First-principles data

At the r²SCAN level, Ca₂Sn₃Al (space group No. 8) shows a ⟨d⟩ from the Sn site to its 10 NNs of 3.302 Å. According to SevenNet-l3i5 (machine-learned potential), TaV₂MoO₆ (space group No. 146) (under 7.5 GPa) has a lowest optical-branch frequency at the BZ center (negative for an imaginary mode) of 129.5 cm-1. According to r²SCAN, AgNaSn₂Cl₆ (space group No. 146) has a calculated VBM–CBM gap of 3.76 eV. At the DFT-LDA level, Ag₂HgGeS₂Te₂ (space group No. 5) (remark: doubtful: the gap is so narrow that the bands may be crossed or inverted) shows a calculated lowest direct bandgap of 0.093 eV. At the MS-PBEl level, ZrSiC₂ (space group No. 186) shows an average volume per atom of 13.5 Å^3/atom. At the GGA-PBEsol level, Mn2CoIn (space group F-43m) (-1.5% biaxial strain in the (111) plane, other dimensions held) (remark: not the ground state) shows a DOS within ~0.2 eV of EF of 1.056 states/eV per atom, an average vF of 2.296 10⁵ m/s, a spin polarisation near the Fermi level of -44.86 %, a largest local spin magnetic moment μ_spin of 3.244 μ_B, an E_strain of 6.390 meV per atom and a mean in-plane stress σ∥ (positive = tensile) of -4.815 GPa. At the rVV10 level, ordered HfSe₀.₇₅S₁.₂₅ (space group No. 156) shows a ΔHf of -1.54 eV/atom. According to GGA-PBEsol, HfNbV2C4 (space group Pmm2) has a lowest optical-branch frequency at the BZ center (negative for an imaginary mode) of 128.4 cm-1. According to GGA-PBEsol, TiNb₂WN₄ (space group No. 156) has a bulk modulus B0 of 337 GPa. At the MACE-MPA-0 (machine-learned potential) level, Ti4N5 (space group I4/m) (remark: without LO-TO splitting) shows a highest Γ-point phonon frequency of 590 cm-1. At the r²SCAN level, Mg₂ZnO₃ (space group No. 156) (under 6 GPa) shows a relative change in volume ΔV/V0 of -4.123 %. At the CHGNet 0.3.0 (machine-learned potential) level, Ti₆SeO₅ (space group No. 189) (remark: without LO-TO splitting) shows a highest Γ-point phonon frequency of 399 cm-1. At the GGA-PBEsol level, Ti₃Si (space group No. 223) (cell parameters taken from V₃Si) shows a DOS within ~0.2 eV of EF of 1.161 states/eV per atom. At the r²SCAN level, TiIrCu (space group No. 107) shows an average volume per atom of 13.9 Å^3/atom. According to HSE12s, YNi₂Si₂ (space group No. 139) has an average volume per atom of 14.7 Å^3/atom. In the lab, it shows a volume of 14.97 Å³/atom (diffraction). At the HSE level, La₃BiAs₂ (space group No. 71) shows a bulk modulus B0 of 62 GPa. At the r2SCAN+SOC level, SmIrPt (space group Imma) shows a net spin moment of 1.83 μ_B/atom. According to r2SCAN+rVV10, WMo₂Se₂Te₄ (space group No. 156) (-1% (0001) biaxial strain) has a strain along the (0001) plane normal of 0.432 %. According to PET-OMAD-S (machine-learned potential), Mg₄Zn₄S₅Se₃ (space group No. 160) has an elastic tensor component C44 of 15.98 GPa, a νH of 0.340, a polycrystalline P-wave velocity of 4.964 km s⁻¹, a polycrystalline transverse sound velocity of 2.444 km s⁻¹ and a Debye temperature ΘD from the average sound velocity of 291.4 K. According to GGA-PBEsol, GaAlS₃ (space group No. 9) (+1.5% uniaxial strain parallel to [001]) has an E_strain of 1.174 meV per atom and an axial stress under uniaxial loading (tensile positive) of 1.178 GPa. At the MACE-MPA-0 (machine-learned potential) level, SiCN₂ (space group No. 31) (+1% (001) biaxial strain) shows an average volume per atom of 9.6 Å^3/atom. According to LAK, TiCoAuGa (space group No. 119) (under 4 GPa) has a DOS within ~0.2 eV of EF of 0.351 states/eV per atom, an average vF of 2.641 10⁵ m/s, a spin polarisation near the Fermi level of -19.62 % and a largest local spin magnetic moment μ_spin of 1.665 μ_B. According to HSE, InGaAl₂B₂Sb₆ (space group No. 8) has a ΔHf of 0.14 eV/atom. At the MACE-MPA-0 (machine-learned potential) level, TaPt₅ (space group No. 12) (remark: without LO-TO splitting) shows a highest Γ-point phonon frequency of 157 cm-1.